{"compound": "L12-ordered Pt₃Co", "system": "+1% uniaxial strain along [001]", "method": "HSE06", "calculated Eg [eV]": 0.00}
{"compound": "Hg₃Ir₂Sc₃", "space_group": "#189", "system": "on the lattice of Sc3Ir2Ag3", "method": "r2SCAN", "bulk modulus K [GPa]": 144}
{"compound": "Ag3AsO4", "space_group": "P-43n", "method": "WC", "mean density of states in a window of roughly ±0.4 eV centred on EF [states/eV per atom]": 0.306}
{"compound": "L12 Fe3Ga", "space_group": "Pm-3m", "system": "-1% uniaxial strain along [110]", "method": "PBEsol", "mean atomic volume [A^3/atom]": 11.6, "experiment": "unstrained Fe3Ga (Pm-3m): volume = 12.45 Å³/atom (diffraction)"}
{"compound": "Cd4STe3", "space_group": "P-43m", "method": "HSE06", "calculated smallest valence-to-conduction band gap at the same k-point [eV]": 1.410, "directionally averaged hole effective mass (harmonic mean) [m_0]": 0.246}
{"compound": "Fe₃Ta₂Hf", "space_group": "#123", "method": "PET-OMat-S (machine-learned potential)", "bulk modulus K [GPa]": 189}
{"compound": "RuCu3Ga5", "space_group": "I-4m2", "system": "at 20 GPa", "method": "WC", "remark": "doubtful", "mean density of states in a window of roughly ±0.2 eV centred on EF [states/eV per atom]": 0.383}
{"compound": "CoPtNiSi3", "space_group": "Pmm2", "method": "RPA@r2SCAN", "remark": "doubtful: it includes the strain energy of another functional's geometry", "E_form [eV atom⁻¹]": -0.20}
{"compound": "ZrMo2O8", "space_group": "P-3m1", "system": "at 1.5 GPa", "method": "rev-vdW-DF2", "ΔV/V [%]": -14.32}
{"compound": "NiCoCr₆Nb₂Ta₂", "space_group": "#10", "method": "MACE-MPA-0 (machine-learned potential)", "mean atomic volume [A^3/atom]": 13.7}
{"compound": "AlFeO₄", "space_group": "#109", "method": "r2SCAN", "magnetization M [μ_B/atom]": 0.00}
{"compound": "In₅RuSc", "space_group": "#123", "method": "HSE06", "mean atomic volume [A^3/atom]": 21.8}
{"compound": "RhV", "space_group": "#123", "system": "-1% uniaxial strain along [100]", "method": "HISS", "mean density of states in a window of roughly ±0.2 eV centred on EF [states/eV per atom]": 0.724, "Fermi-surface average of vF [10⁵ m/s]": 6.444, "strain energy per atom [meV atom⁻¹]": 1.727, "uniaxial stress σ (positive in tension) [GPa]": -4.250}
{"compound": "C₆H₈Al₂O₄", "space_group": "#2", "system": "+2% uniaxial strain along [001]", "method": "rMS-RPBEl", "electron effective mass [m_0]": 0.84}
{"compound": "TiTe₃", "space_group": "#123", "system": "+2% biaxial strain in the (110) plane", "method": "HSE06", "mean density of states in a window of roughly ±0.2 eV centred on EF [states/eV per atom]": 0.288, "spin polarization ratio near the Fermi energy [%]": 22.17, "maximum spin magnetic moment on a single atom [Bohr magnetons]": 1.630}
{"compound": "SiSn", "space_group": "#221", "method": "TASK", "reflectivity at 589 nm [%]": 90.49, "refractive index n (λ = 589 nm)": 1.550, "extinction coefficient k at 589 nm": 7.660, "refractive index n (λ = 193 nm)": 0.278, "extinction coefficient k at 193 nm": 2.464}